DFT results

Formula, Space group, System, lab value, Theory, Remark, Result
titania-II, -, -, TiO2 (P42/mnm): volume = 10.41 Å³/atom (diffraction), r²SCAN, doubtful: two programs disagree under PBEsol, atomic volume 10.2 Å^3/atom
ZrSn₂O₆, P3̄1m, -, -, r²SCAN, -, shear modulus (VRH average) 101.8 GPa; Young's modulus E in the Hill approximation 261.4 GPa; elastic stiffness constant C11 357.5 GPa; elastic stiffness constant C12 161.5 GPa; elastic stiffness constant C13 147.2 GPa
InAl₄P₃As₂, R3m, under 1.5 GPa pressure, -, PBEsol, -, atomic volume 21.9 Å^3/atom
Y₂TeSe, R3m, -, -, PBEsol, -, density of states N(E) averaged over approximately E_F ± 0.2 eV 0.199 states/eV per atom
BeZn₄Se₃Te₂, Imm2, "under uniaxial strain of -1.5% in the [010] direction, other dimensions fixed", -, optB88-vdW+U, -, computed minimum direct band gap 1.528 eV
IrCu₃, Pm3̄m, -, -, SCAN+rVV10, -, mean Fermi velocity ⟨v_F⟩ 4.089 10⁵ m/s
AsSCl, P63mc, -, -, rev-vdW-DF2, -, atomic volume 22.7 Å^3/atom
wurtzite gallium(III) phosphide, P6₃mc, -, GaP (F-43m): volume = 20.24 Å³/atom (diffraction), GFN1-xTB (tight binding), -, atomic volume 22.5 Å^3/atom
KB2AsO6, R-3, -, -, r²SCAN, -, effective mass of electrons 1.01 mₑ
Ba2ScAsS2O4, I4/mmm, -, -, HSE06, -, computed band gap 2.16 eV
BaSrOsH₆, F4̄3m, -, -, HSE06, -, longitudinal sound speed in the polycrystalline material 3.804 km s⁻¹; transverse elastic wave velocity in the polycrystal 2.117 km s⁻¹; elastic-constant Debye temperature T_D 295.6 K
BaSeWO6, P3, -, -, r²SCAN, -, effective mass of electrons 1.24 mₑ
Zr₃TiAg₂Cu₂, I4mm, -, -, EAM (force field), -, bulk modulus K 107 GPa
In₂AsN, P4/mmm, under 8 GPa pressure, -, HSE06, -, atomic volume 16.8 Å^3/atom
AgAuInBS₄, I4̄, -, -, PBEsol, -, atomic volume 19.5 Å^3/atom
WNb₂AlC₂, P3m1, -, -, PET-OMat-S (machine-learned potential), -, shear modulus (VRH average) 112.4 GPa; Young's modulus E in the Hill approximation 284.6 GPa; elastic stiffness constant C11 340.7 GPa; elastic stiffness constant C12 111.0 GPa; elastic stiffness constant C13 153.8 GPa; elastic stiffness constant C33 308.9 GPa
InGaS₂, C2, -, -, PBE0, -, computed band gap 1.92 eV
Cd2Sn2As3Sb, C2, -, -, HSE06, -, E_f -0.17 eV atom⁻¹
Mg₂TiGeSe₆, R3, -, -, rMS-RPBEl, -, atomic volume 23.1 Å^3/atom
chalcopyrite copper indium disulfide, I4̄2d, +3% (001) biaxial strain, unstrained CuInS2 (I-42d): highest zone-centre phonon = 328 cm⁻¹ (infrared spectroscopy), PBEsol, without LO-TO splitting, highest phonon wavenumber at q = 0 (without LO–TO splitting) 306 cm^-1
SrMgSeTe, R3m, -, -, PBEsol, -, atomic volume 27.6 Å^3/atom
Tl₂SiSe₃, P1̄, -, -, PBEsol, -, atomic volume 27.9 Å^3/atom
WMo₂C₃, Amm2, -, -, PBEsol, -, density of states N(E) averaged over approximately E_F ± 0.2 eV 0.189 states/eV per atom; shear modulus (VRH average) 271.4 GPa; Young's modulus E in the Hill approximation 659.3 GPa; free-carrier plasma energy averaged over all directions 3.828 eV; ⟨ρλ⟩ (orientational average) 19.04 10⁻¹⁶ Ω m²; Poisson's ratio (Voigt–Reuss–Hill average) 0.214
L10 VPt, -, +1.5% (100) biaxial strain, -, vdW-DF2, without LO-TO splitting, highest phonon wavenumber at q = 0 (without LO–TO splitting) 172 cm^-1
InGaAlBAsN₃, P1, -, -, r²SCAN, -, effective mass of electrons 0.24 mₑ
SrNiCuSi, R3m, -, -, SCAN, -, E_f -0.41 eV atom⁻¹
Rh₂Au₃, I4/mmm, -, -, r²SCAN, -, atomic volume 16.1 Å^3/atom
LaCu₂Ga₃, P6/mmm, -, -, HSE06, -, density of states N(E) averaged over approximately E_F ± 0.2 eV 0.247 states/eV per atom
LaAgOSe, P4/nmm, -, -, MACE-MPA-0 (machine-learned potential), -, elastic stiffness constant C44 25.47 GPa; Poisson's ratio (Voigt–Reuss–Hill average) 0.300; longitudinal sound speed in the polycrystalline material 3.958 km s⁻¹; transverse elastic wave velocity in the polycrystal 2.114 km s⁻¹; elastic-constant Debye temperature T_D 258.5 K
Sr₂SnO₂SeS, Cm, -, -, r²SCAN, -, low-frequency dielectric constant 17.5
SrNbF₇, P2₁/m, -, -, PBEsol, -, reciprocal of the direction-averaged inverse hole effective mass 3.953 mₑ; shear modulus (VRH average) 26.98 GPa; Young's modulus E in the Hill approximation 69.41 GPa; largest normal-mode wavenumber at the simulation cell's Brillouin-zone center 635.1 cm^-1; Poisson's ratio (Voigt–Reuss–Hill average) 0.286; longitudinal sound speed in the polycrystalline material 4.513 km s⁻¹
Pb3Nb2O8, R-3m, -, -, r²SCAN, -, lowest optical phonon frequency at Γ (imaginary shown as negative) -42.78 cm^-1